r²SCAN run on Ga₇Ge₂ [Fmm2, No. 42] finished: average volume per atom = 20 Å^3/atom
r²SCAN run on La₂Sc₃Ni₅ [Pmmn, No. 59] finished: average volume per atom = 19 Å^3/atom
r2SCAN+rVV10 run on Ti₂RuO₇ [P6₃/mmc, No. 194] finished: average volume per atom = 12 Å^3/atom
r2SCAN+rVV10 run on La₂Sn₂O₅ [R3̄m, No. 166] finished: average volume per atom = 18 Å^3/atom
r²SCAN run on Gd₂RuO₅ [P2₁/c, No. 14] finished: average volume per atom = 12 Å^3/atom
r²SCAN run on Rb2TlBi2F10 [Pmmm] finished: average volume per atom = 17 Å^3/atom
r2SCAN+U run on BiFe₄SbO₉ [Pmc2₁, No. 26] finished: average volume per atom = 14 Å^3/atom
r²SCAN run on theta-CuGa₂ finished: average volume per atom = 15 Å^3/atom; vs experiment: volume = 15.59 Å³/atom (diffraction)
r²SCAN run on ScPtZn2 [P4/mmm] finished: average volume per atom = 16 Å^3/atom
r²SCAN run on Y5C [P63/mmc] finished: average volume per atom = 29 Å^3/atom
r²SCAN run on CoAlCr₂N₄ [R3̄m, No. 166] finished: average volume per atom = 8 Å^3/atom
r²SCAN run on GaSi3 [I-42d] finished: average volume per atom = 21 Å^3/atom
r²SCAN run on CrIrSi₂ [Pna2₁, No. 33] finished: average volume per atom = 14 Å^3/atom
r²SCAN run on TiSi₂O₅ [P1, No. 1] finished: average volume per atom = 13 Å^3/atom
r²SCAN run on Mn₂Ti₃N₅ [R3̄m, No. 166] finished: average volume per atom = 10 Å^3/atom
r2SCAN+U run on AgHfVO₅ [P3̄, No. 147], non-spin-polarized finished: average volume per atom = 16 Å^3/atom